{"compound": "BaSr₃O₈", "space_group": "Pmm2", "method": "r²SCAN", "calculated smallest direct gap [eV]": 3.219}
{"compound": "AuCu3-type PuAl₃", "method": "DFT-LDA", "remark": "not the ground state", "bulk modulus K [GPa]": 89}
{"compound": "LuCr₂AlO₆", "space_group": "R3", "method": "WC", "calculated E_gap [eV]": 1.40}
{"compound": "monoclinic hafnium(IV) oxide", "space_group": "P2₁/c", "system": "-2.25% equibiaxial strain in (001)", "method": "PET-OMAD-S (machine-learned potential)", "V/N [Å^3/atom]": 11.1, "measured": "unstrained HfO2 (P21/c): volume = 11.53 Å³/atom (diffraction)"}
{"compound": "Hf2ZrTiO8", "space_group": "P-42m", "method": "r²SCAN", "remark": "doubtful", "CBM effective mass [m_0]": 2.03}
{"compound": "Fe3As2O8", "space_group": "P-1", "system": "+1% biaxial strain in the (001) plane", "method": "r2SCAN+rVV10", "calculated E_gap [eV]": 0.45}
{"compound": "SrCdW₂O₈", "space_group": "I4̄", "method": "GAM", "formation energy [eV/atom]": -1.96}
{"compound": "Zn6S4SeTe", "space_group": "P3m1", "method": "PBEsol+D3(BJ)", "calculated E_gap [eV]": 0.16}
{"compound": "YScZr6Cu4", "space_group": "I4mm", "method": "HSEsol", "calculated E_gap [eV]": 0.00}
{"compound": "LaHfNbO₆", "space_group": "P312", "method": "r²SCAN", "elastic tensor component C33 [GPa]": 152.0, "elastic tensor component C44 [GPa]": 55.21, "Poisson's ratio ν_H in the Hill approximation": 0.324, "polycrystalline longitudinal sound velocity [km/s]": 5.791, "polycrystalline transverse sound velocity [km/s]": 2.958, "Debye temperature Θ_D from the average sound velocity [K]": 407.0}
{"compound": "SrNiSeO₆", "space_group": "P312", "method": "GW (G₀W₀@PBE)", "calculated E_gap [eV]": 2.51}
{"compound": "WS3", "space_group": "Pbcn", "system": "at 1 GPa", "method": "rev-vdW-DF2", "longest S–neighbour distance in the first coordination sphere [Å]": 2.337, "ΔV/V_0 [%]": -3.931}